At the r²SCAN level, ZnIr4Sc3 (No. 123) shows an atomic volume of 15.8 Å^3/atom.

At the r²SCAN level, Ba2Ir3O8 (C2/m) shows an atomic volume of 15.2 Å^3/atom.

According to HSE, Zn3Cr3O8 (R-3m) has an atomic volume of 10.4 Å^3/atom.

According to GGA-PBEsol, TiGeSi (No. 43) has an atomic volume of 14.6 Å^3/atom.

At the r2SCAN+rVV10 level, GaHg2LiS4 (No. 82) shows an atomic volume of 22.3 Å^3/atom.

At the r²SCAN level, Zr5Ge4 (Pnma) shows an atomic volume of 19.4 Å^3/atom.

At the r2SCAN+rVV10 level, NiNb4S8 (P63/mmc) shows an atomic volume of 17.6 Å^3/atom.

At the r2SCAN+U level, CrPtSbO6 (No. 102) shows an atomic volume of 10.8 Å^3/atom.

According to r2SCAN+U, olivine-type lithium cobalt arsenate has an atomic volume of 10.9 Å^3/atom.

According to r²SCAN, NiCeBC (No. 129) has an atomic volume of 12.6 Å^3/atom.

According to r²SCAN, Al3Hf4 (No. 191) has an atomic volume of 19.0 Å^3/atom.

According to r²SCAN, SnCaF6 (No. 225) has an atomic volume of 18.7 Å^3/atom.

According to r²SCAN, VCoIr (P63/mmc) has an atomic volume of 12.5 Å^3/atom.

According to r²SCAN, Nb2Ti3Ge3 (No. 193) has an atomic volume of 16.8 Å^3/atom.

At the r²SCAN level, antiperovskite Sr3SbN shows an atomic volume of 27.9 Å^3/atom.

At the r²SCAN level, Mg3BO5H2F (No. 6) shows an atomic volume of 9.0 Å^3/atom.

In experiments on CaAl2O4 (P21/c), the volume is 12.76 Å³/atom (diffraction). According to r²SCAN, CaAl2O4 (calcium monoaluminate) (No. 11) has an atomic volume of 10.3 Å^3/atom.

In experiments on Ba(C6H4O2N)(NO3) (P-1), the volume is 11.75 Å³/atom (295 K, diffraction). According to r2SCAN+rVV10, Ba(C6H4O2N)(NO3) (No. 2) has an atomic volume of 11.3 Å^3/atom.

According to r²SCAN, AlMn5 (No. 123) has an atomic volume of 14.0 Å^3/atom.

According to GGA-PBEsol, Th3TlC2 (P63/mmc) has an atomic volume of 22.7 Å^3/atom.

At the r2SCAN+rVV10 level, Al8BiAs7 (F-43m) shows an atomic volume of 23.7 Å^3/atom.

At the r²SCAN level, Zr23S32 (P1) shows an atomic volume of 20.3 Å^3/atom.

According to r²SCAN, TiGeO4 (No. 65) has an atomic volume of 9.9 Å^3/atom.

At the r2SCAN+rVV10 level, Ga2Mo (No. 70) shows an atomic volume of 15.0 Å^3/atom.